We ran GGA-PBEsol on Li2PbO3 [Cmc21] (on the lattice of Li2GeO3) (remark: without LO-TO splitting) and found that its maximum zone-center phonon frequency (no LO-TO splitting) is 697 cm^-1.
When Ta2HfSiC4 [P3m1] is calculated with GGA-PBEsol (remark: without LO-TO splitting), the maximum zone-center phonon frequency (no LO-TO splitting) is 699 cm^-1.
We ran MACE-MPA-0 (machine-learned potential) on In4NP2As [P3m1] (remark: without LO-TO splitting) and found that its maximum zone-center phonon frequency (no LO-TO splitting) is 509 cm^-1.
When Sc3GeN [Pm-3m] is calculated with N12 (remark: without LO-TO splitting), the maximum zone-center phonon frequency (no LO-TO splitting) is 550 cm^-1.
We ran MACE-MPA-0 (machine-learned potential) on Al2NiCo [P4/mmm] (remark: without LO-TO splitting) and found that its maximum zone-center phonon frequency (no LO-TO splitting) is 368 cm^-1.
When Rb3K2LiBi2 [R-3m] is calculated with PET-OMat-S+D3(BJ) (machine-learned potential) (remark: without LO-TO splitting), the maximum zone-center phonon frequency (no LO-TO splitting) is 442 cm^-1.
We ran r²SCAN on NbS2 [I41/a] (remark: without LO-TO splitting) and found that its maximum zone-center phonon frequency (no LO-TO splitting) is 454 cm^-1. Measurements on NbS2 (3-layer polytype, R3m) find a highest zone-centre phonon of 450 cm⁻¹ (Raman spectroscopy).
When Au2Cu3 [C2/m] is calculated with EAM (force field) (remark: without LO-TO splitting), the maximum zone-center phonon frequency (no LO-TO splitting) is 188 cm^-1.
When Ni2PtRu3 [Cmmm] is calculated with SevenNet-0 (machine-learned potential) (remark: without LO-TO splitting), the maximum zone-center phonon frequency (no LO-TO splitting) is 225 cm^-1.
We ran PET-OMAD-S (machine-learned potential) on MgHgGe2P4 [I-4] (remark: without LO-TO splitting) and found that its maximum zone-center phonon frequency (no LO-TO splitting) is 377 cm^-1.
We ran GGA-PBEsol on Ru4MoTi5 [P4/mmm] (remark: without LO-TO splitting) and found that its maximum zone-center phonon frequency (no LO-TO splitting) is 368 cm^-1.
When Zn5Fe [Cmmm] is calculated with PET-OMat-S (machine-learned potential) (remark: without LO-TO splitting), the maximum zone-center phonon frequency (no LO-TO splitting) is 212 cm^-1.